| Compound | Space group | System | Functional | Result | measured |
|---|---|---|---|---|---|
| Sc$_{4}$Ir$_{3}$ | R-3m | - | r2SCAN meta-GGA | lattice constant a 4.518 Å; lattice constant c 22.08 Å; ρ$_{calc}$ 9.654 g/cm3; nearest-neighbor distance averaged over all atoms 2.747 Å; shortest interatomic distance 2.738 Å | - |
| Sr4HgPb2 | R-3m | Ga substituting for Pb, 1 in 8 | r2SCAN meta-GGA | lattice constant a 5.699 Å; lattice constant c 27.89 Å; avg. dopant–NN distance (8 neighbors) 3.446 Å; change in average atomic volume -0.976 % | - |
| linzhiite (iron disilicide) | - | Pt at the Si position (PtSi), dopant: Pt, 12.5% | r2SCAN meta-GGA | lattice constant a 2.691 Å; lattice constant c 5.219 Å; avg. dopant–NN distance (5 neighbors) 2.485 Å; change in average atomic volume 3.023 % | - |
| Ba$_{2}$SiO$_{2}$S$_{2}$ | P2$_{1}$/m | - | HSE06 hybrid DFT | lattice constant a 6.587 Å; b-axis length 6.121 Å; lattice constant c 8.120 Å | - |
| 1T-niobium(IV) telluride | - | Sn at the Te position (SnTe), dopant: Sn, 12.5% | r2SCAN+D3(BJ) | lattice constant a 3.667 Å; lattice constant c 6.597 Å; avg. dopant–NN distance (3 neighbors) 2.889 Å; change in average atomic volume -4.936 % | - |
| platinum digermanide | Pnnm | - | DFT (PBEsol) | lattice constant a 5.765 Å; b-axis length 6.216 Å; lattice constant c 2.922 Å | a = 5.779, b = 6.197, c = 2.914 Å (diffraction, on the paper's own axes) |
| BaRhIrSn$_{2}$ | I-4m2 | - | r2SCAN meta-GGA | lattice constant a 4.483 Å; lattice constant c 12.05 Å | - |
| MgNi2Al | Fm-3m | - | r2SCAN meta-GGA | lattice constant a 5.856 Å | - |
| Mg$_{4}$Ag$_{3}$Ge | R-3m | - | r2SCAN meta-GGA | lattice constant a 4.670 Å; lattice constant c 23.18 Å; ρ$_{calc}$ 5.616 g/cm3; nearest-neighbor distance averaged over all atoms 2.833 Å; shortest interatomic distance 2.797 Å | - |
| CaZnPb | P63mc | - | r2SCAN meta-GGA | lattice constant a 4.725 Å; lattice constant c 7.694 Å; ρ$_{calc}$ 6.980 g/cm3; nearest-neighbor distance averaged over all atoms 2.911 Å; shortest interatomic distance 2.825 Å | - |
| In$_{6}$NPAs$_{4}$ | Pm | Se at the As position (SeAs) (site 2 of 4), 1 out of 8 | r2SCAN meta-GGA | lattice constant a 5.844 Å; b-axis length 4.182 Å; lattice constant c 12.64 Å; avg. dopant–NN distance (4 neighbors) 2.749 Å; change in average atomic volume 1.139 % | - |
| Al$_{6}$C$_{3}$N$_{2}$ | R-3m | Ti at the Al position (TiAl) (next to 1 N), 1 out of 24 | r2SCAN meta-GGA | lattice constant a 3.265 Å; lattice constant c 40.26 Å; mean separation between the doped site and its nearest neighbour (NN) 1.882 Å; change in average atomic volume 0.528 % | - |